Calculations on the bismuth tin fluoride BiSnF7 (space group P2_1/c) with r2SCAN yield a bulk over shear modulus of 1.60, a longitudinal sound speed of 3.77 km/s, a transverse sound speed of 2.20 km/s, a mean sound speed of 2.44 km/s, a Debye temperature of 292 K and a minimum lattice thermal conductivity of 0.73 W/(m K).

Calculations on MgZrRh intermetallic (space group Pnma) with r2SCAN (remark: metallic, and in good metals electrons carry most of the heat) yield a bulk over shear modulus of 2.69, a longitudinal sound speed of 5.03 km/s, a transverse sound speed of 2.51 km/s, a mean sound speed of 2.81 km/s, a Debye temperature of 319 K and a minimum lattice thermal conductivity of 0.81 W/(m K).

Calculations on AcC2CsO6 (space group C2/c) with r2SCAN yield a bulk over shear modulus of 2.47, a longitudinal sound speed of 3.85 km/s, a transverse sound speed of 1.97 km/s, a mean sound speed of 2.21 km/s, a Debye temperature of 257 K and a minimum lattice thermal conductivity of 0.66 W/(m K).

With r2SCAN, we obtain for Sc2ZrRh intermetallic (space group Imm2) (remark: metallic, and in good metals electrons carry most of the heat) a bulk over shear modulus of 1.75, a longitudinal sound speed of 5.23 km/s, a transverse sound speed of 2.98 km/s, a mean sound speed of 3.31 km/s, a Debye temperature of 361 K and a minimum lattice thermal conductivity of 0.84 W/(m K).

Calculations on NbMo8 intermetallic (space group I4/mmm) with r2SCAN (remark: metallic, and in good metals electrons carry most of the heat) yield a bulk over shear modulus of 2.16, a longitudinal sound speed of 6.49 km/s, a transverse sound speed of 3.47 km/s, a mean sound speed of 3.88 km/s, a Debye temperature of 459 K and a minimum lattice thermal conductivity of 1.2 W/(m K).

With r2SCAN, we obtain for TiPd2Ag intermetallic (space group P4/mmm) (remark: metallic, and in good metals electrons carry most of the heat) a bulk over shear modulus of 3.97, a longitudinal sound speed of 4.66 km/s, a transverse sound speed of 2.03 km/s, a mean sound speed of 2.29 km/s, a Debye temperature of 272 K and a minimum lattice thermal conductivity of 0.77 W/(m K).

With r2SCAN+rVV10, we obtain for C12H6MnN2O4 (space group C2/c) a bulk over shear modulus of 2.20, a longitudinal sound speed of 4.49 km/s, a transverse sound speed of 2.39 km/s, a mean sound speed of 2.67 km/s, a Debye temperature of 351 K and a minimum lattice thermal conductivity of 1.0 W/(m K).

With r2SCAN, we obtain for CrFe2Ir intermetallic (space group I4/mmm) (remark: metallic, and in good metals electrons carry most of the heat) a bulk over shear modulus of 2.19, a longitudinal sound speed of 4.99 km/s, a transverse sound speed of 2.66 km/s, a mean sound speed of 2.97 km/s, a Debye temperature of 376 K and a minimum lattice thermal conductivity of 1.0 W/(m K).

With r2SCAN, we obtain for Ba6PdAgAu2 intermetallic (space group R3) (remark: metallic, and in good metals electrons carry most of the heat) a bulk over shear modulus of 2.20, a longitudinal sound speed of 2.35 km/s, a transverse sound speed of 1.25 km/s, a mean sound speed of 1.40 km/s, a Debye temperature of 118 K and a minimum lattice thermal conductivity of 0.22 W/(m K).

Calculations on the calcium chromium germanide CaCrGe3 (space group P6_3/mmc) with r2SCAN (remark: metallic, and in good metals electrons carry most of the heat) yield a bulk over shear modulus of 1.45, a longitudinal sound speed of 5.00 km/s, a transverse sound speed of 3.00 km/s, a mean sound speed of 3.32 km/s, a Debye temperature of 371 K and a minimum lattice thermal conductivity of 0.86 W/(m K).

Calculations on Cu2In2Pd2TiZr (space group P-4m2) with r2SCAN (remark: metallic, and in good metals electrons carry most of the heat) yield a bulk over shear modulus of 3.52, a longitudinal sound speed of 4.70 km/s, a transverse sound speed of 2.13 km/s, a mean sound speed of 2.41 km/s, a Debye temperature of 282 K and a minimum lattice thermal conductivity of 0.77 W/(m K).

Calculations on Ba6NP3 (space group R-3) with r2SCAN+rVV10 yield a bulk over shear modulus of 3.05, a longitudinal sound speed of 3.06 km/s, a transverse sound speed of 1.46 km/s, a mean sound speed of 1.64 km/s, a Debye temperature of 148 K and a minimum lattice thermal conductivity of 0.30 W/(m K).

Calculations on Cs2Sc2PaSe6 (space group C2/m) with r2SCAN+rVV10 yield a bulk over shear modulus of 1.82, a longitudinal sound speed of 3.48 km/s, a transverse sound speed of 1.96 km/s, a mean sound speed of 2.18 km/s, a Debye temperature of 204 K and a minimum lattice thermal conductivity of 0.41 W/(m K).

With r2SCAN+rVV10, we obtain for AsS4Y (space group P-1) a bulk over shear modulus of 1.68, a longitudinal sound speed of 3.43 km/s, a transverse sound speed of 1.97 km/s, a mean sound speed of 2.19 km/s, a Debye temperature of 225 K and a minimum lattice thermal conductivity of 0.49 W/(m K).

Calculations on YSc3Hf intermetallic (space group P-1) with r2SCAN (remark: metallic, and in good metals electrons carry most of the heat) yield a bulk over shear modulus of 1.71, a longitudinal sound speed of 4.51 km/s, a transverse sound speed of 2.59 km/s, a mean sound speed of 2.87 km/s, a Debye temperature of 290 K and a minimum lattice thermal conductivity of 0.62 W/(m K).

With r2SCAN+rVV10, we obtain for matlockite-type BaFI (space group P4/nmm) a bulk over shear modulus of 1.90, a longitudinal sound speed of 3.30 km/s, a transverse sound speed of 1.83 km/s, a mean sound speed of 2.04 km/s, a Debye temperature of 199 K and a minimum lattice thermal conductivity of 0.42 W/(m K).

With r2SCAN, we obtain for Zr4AgAu (space group P4/mmm) (remark: metallic, and in good metals electrons carry most of the heat) a bulk over shear modulus of 2.62, a longitudinal sound speed of 4.49 km/s, a transverse sound speed of 2.26 km/s, a mean sound speed of 2.54 km/s, a Debye temperature of 273 K and a minimum lattice thermal conductivity of 0.65 W/(m K).

With r2SCAN+U, we obtain for the calcium tin vanadium fluoride CaSnVF6 (space group P-31c) a bulk over shear modulus of 3.24, a longitudinal sound speed of 4.72 km/s, a transverse sound speed of 2.21 km/s, a mean sound speed of 2.48 km/s, a Debye temperature of 296 K and a minimum lattice thermal conductivity of 0.82 W/(m K).

Calculations on CaRhAsO6 (space group P-31c) with r2SCAN yield a bulk over shear modulus of 2.22, a longitudinal sound speed of 6.40 km/s, a transverse sound speed of 3.40 km/s, a mean sound speed of 3.80 km/s, a Debye temperature of 492 K and a minimum lattice thermal conductivity of 1.4 W/(m K).

Calculations on cubic Ho2O3 with r2SCAN yield a bulk over shear modulus of 2.28, a longitudinal sound speed of 5.42 km/s, a transverse sound speed of 2.85 km/s, a mean sound speed of 3.19 km/s, a Debye temperature of 389 K and a minimum lattice thermal conductivity of 1.0 W/(m K). When Ho2O3 (Ia-3) is measured, the longitudinal speed of sound is 5.139 km/s (Mn2O3 type, polycrystal, 298 K, resonance), the transverse speed of sound is 2.793 km/s (Mn2O3 type, polycrystal, 298 K, resonance) and the Debye temperature is 376.9 K (Mn2O3 type, polycrystal, 298 K, from elastic constants).

Calculations on chalcopyrite As2SiZn with r2SCAN yield a bulk over shear modulus of 1.58, a longitudinal sound speed of 5.49 km/s, a transverse sound speed of 3.22 km/s, a mean sound speed of 3.57 km/s, a Debye temperature of 382 K and a minimum lattice thermal conductivity of 0.86 W/(m K). Measurements on it find a Debye temperature of 347 K (calorimetric, specific heat).

Calculations on the barium strontium aluminum germanide Ba2SrAl2Ge2 (space group Immm) with r2SCAN (remark: metallic, and in good metals electrons carry most of the heat) yield a bulk over shear modulus of 1.53, a longitudinal sound speed of 3.96 km/s, a transverse sound speed of 2.34 km/s, a mean sound speed of 2.59 km/s, a Debye temperature of 246 K and a minimum lattice thermal conductivity of 0.49 W/(m K).

Calculations on the yttrium magnesium gold silicide Y2MgAu4Si3 (space group P-4m2) with r2SCAN (remark: metallic, and in good metals electrons carry most of the heat) yield a bulk over shear modulus of 2.44, a longitudinal sound speed of 4.33 km/s, a transverse sound speed of 2.23 km/s, a mean sound speed of 2.50 km/s, a Debye temperature of 279 K and a minimum lattice thermal conductivity of 0.69 W/(m K).

With r2SCAN, we obtain for CaLaRh4Ge4 (space group P4/mmm) (remark: metallic, and in good metals electrons carry most of the heat) a bulk over shear modulus of 1.84, a longitudinal sound speed of 5.08 km/s, a transverse sound speed of 2.85 km/s, a mean sound speed of 3.17 km/s, a Debye temperature of 359 K and a minimum lattice thermal conductivity of 0.86 W/(m K).

With r2SCAN+rVV10, we obtain for Y4PTe3 (space group Cmmm) (remark: metallic, and in good metals electrons carry most of the heat) a bulk over shear modulus of 1.71, a longitudinal sound speed of 4.64 km/s, a transverse sound speed of 2.66 km/s, a mean sound speed of 2.95 km/s, a Debye temperature of 291 K and a minimum lattice thermal conductivity of 0.61 W/(m K).

With r2SCAN, we obtain for DyRh3B (space group Pm-3m) (remark: metallic, and in good metals electrons carry most of the heat) a bulk over shear modulus of 2.09, a longitudinal sound speed of 5.40 km/s, a transverse sound speed of 2.92 km/s, a mean sound speed of 3.26 km/s, a Debye temperature of 398 K and a minimum lattice thermal conductivity of 1.1 W/(m K).

Calculations on the yttrium scandium selenide Y2ScSe3 (space group Immm) with r2SCAN (remark: metallic, and in good metals electrons carry most of the heat) yield a bulk over shear modulus of 2.19, a longitudinal sound speed of 4.94 km/s, a transverse sound speed of 2.63 km/s, a mean sound speed of 2.94 km/s, a Debye temperature of 309 K and a minimum lattice thermal conductivity of 0.71 W/(m K).

With r2SCAN+U, we obtain for the lithium cerium oxide LiCeO2 (space group P2_1/c) a bulk over shear modulus of 2.01, a longitudinal sound speed of 5.59 km/s, a transverse sound speed of 3.06 km/s, a mean sound speed of 3.41 km/s, a Debye temperature of 435 K and a minimum lattice thermal conductivity of 1.2 W/(m K).

Calculations on the titanium oxide Ti11O18 (space group P1) with r2SCAN+U yield a bulk over shear modulus of 2.39, a longitudinal sound speed of 7.93 km/s, a transverse sound speed of 4.11 km/s, a mean sound speed of 4.60 km/s, a Debye temperature of 616 K and a minimum lattice thermal conductivity of 1.8 W/(m K).

Calculations on ScTaC (space group Pmmn) with r2SCAN (remark: metallic, and in good metals electrons carry most of the heat) yield a bulk over shear modulus of 1.57, a longitudinal sound speed of 5.41 km/s, a transverse sound speed of 3.17 km/s, a mean sound speed of 3.52 km/s, a Debye temperature of 421 K and a minimum lattice thermal conductivity of 1.1 W/(m K).

Calculations on stibnite-type BiSbSe3 with r2SCAN+rVV10 yield a bulk over shear modulus of 1.95, a longitudinal sound speed of 2.74 km/s, a transverse sound speed of 1.51 km/s, a mean sound speed of 1.69 km/s, a Debye temperature of 165 K and a minimum lattice thermal conductivity of 0.35 W/(m K).

With r2SCAN+rVV10, we obtain for Ba4I2SSe (space group P2/m) (remark: metallic, and in good metals electrons carry most of the heat) a bulk over shear modulus of 1.96, a longitudinal sound speed of 3.38 km/s, a transverse sound speed of 1.86 km/s, a mean sound speed of 2.08 km/s, a Debye temperature of 184 K and a minimum lattice thermal conductivity of 0.35 W/(m K).